WNbCsO₆ in Imma, (100) in-plane biaxial strain of +4.5% / r2SCANh / calculated band gap: 3.65 eV; vs experiment: unstrained WNbCsO6 (alloy, Fd-3m): band gap 3.5 eV (diffuse reflectance)
NbBiCa₂O₆ in I4/m, in the unit cell of Sr₂BiNbO₆ / HSE06@PBE / calculated band gap: 3.50 eV